Computed values

With PET-OMat-S (machine-learned potential), we obtain for tetragonal PdMnSb in I-4m2 (remark: not the ground state; doubtful) a cell volume per atom of 20.0 Å³ per atom. In the lab, PdMnSb (F-43m) shows a volume of 20.16 Å³/atom (diffraction).
Calculations on rhombohedral ScBi2AlO6 in R-3 with DFT (PBEsol) (remark: without LO-TO splitting) yield a highest-frequency Γ mode without LO–TO splitting of 688 cm-1.
With DFT (PBE), we obtain for rhombohedral Pb3ZnSe4 in R-3m (lattice fixed to that of Pb3ZnS4) (remark: doubtful) a D(E) averaged from about 0.2 eV below to about 0.2 eV above EF of 0.024 states/eV per atom.
Calculations on hcp Ni in P63/mmc (+0.8% uniaxial strain along [1-100]) with MACE-MPA-0 (machine-learned potential) yield a strain-induced change in total energy of 0.506 meV per atom and an applied uniaxial stress (σ > 0 for tension) of 1.859 GPa.